Calculated properties

With DFT-r2SCAN, we obtain for ordered Hf0.75Ti0.25N (Pm-3m, no. 221) (ε_biax = +1.5% in the (001) plane) a mean atomic volume of 11.3 Å³ per atom.
Calculations on NdCo6Si5Sb (P-6m2, no. 187) with DFT-PBE yield a mean atomic volume of 13.4 Å³ per atom.
With DFT-PBEsol, we obtain for La8Te (P-62m, no. 189) (ε_biax = +1.5% in the (11-20) plane) a mean atomic volume of 34.4 Å³ per atom.
Experiment gives PbFCl (P4/nmm) a volume of 20.32 Å³/atom (diffraction). Calculations on matlockite (PbFCl) (P4/nmm) with MACE-MPA-0 (machine-learned potential) yield a mean atomic volume of 21.3 Å³ per atom.
Calculations on Pb3Ge3STe5 (Pmmm, no. 47) with DFT-r2SCAN yield a mean atomic volume of 30.1 Å³ per atom.
With DFT-PBE, we obtain for In2S (Pn-3m) a mean atomic volume of 47.4 Å³ per atom.
With DFT-r2SCAN, we obtain for Ba2TiSnO6 (P4/mmm, no. 123) (-2.4% [001] uniaxial strain) a mean atomic volume of 13.3 Å³ per atom.
Calculations on Co3Ni3P2As4 (Cm, no. 8) (ε_biax = +0.8% in the (010) plane) with DFT-PBEsol yield a mean atomic volume of 13.0 Å³ per atom.
With PET-OMat-S (machine-learned potential), we obtain for ordered Sn0.25Ge0.75 (C2/m, no. 12) a mean atomic volume of 26.9 Å³ per atom.
With MACE-MPA-0+D3(BJ) (machine-learned potential), we obtain for Ga6Al2NP7 (Pm, no. 6) a mean atomic volume of 18.9 Å³ per atom.
As measured, CrSi2 (P6222) has a volume of 12.02 Å³/atom (diffraction). Calculations on C40 CrSi2 with PW91 yield a mean atomic volume of 12.0 Å³ per atom.
Calculations on ordered PbHf0.5Ti0.5O3 (P4mm, no. 99) (ε_biax = -2% in the (001) plane) with DFT-PBEsol yield a mean atomic volume of 13.2 Å³ per atom.
With DFT-PBEsol, we obtain for TiBiSc2O6 (R3, no. 146) a mean atomic volume of 12.3 Å³ per atom.
Calculations on Mg6ZnS7 (R-3m) with DFT-PBEsol yield a mean atomic volume of 17.1 Å³ per atom.
Experimentally, AgF (Fm-3m) has a volume of 14.89 Å³/atom (diffraction). Calculations on B1 AgF with SCAN yield a mean atomic volume of 14.9 Å³ per atom.
Calculations on ordered MgS0.5Te0.5 (P4/mmm, no. 123) with DFT-r2SCAN yield a mean atomic volume of 22.2 Å³ per atom.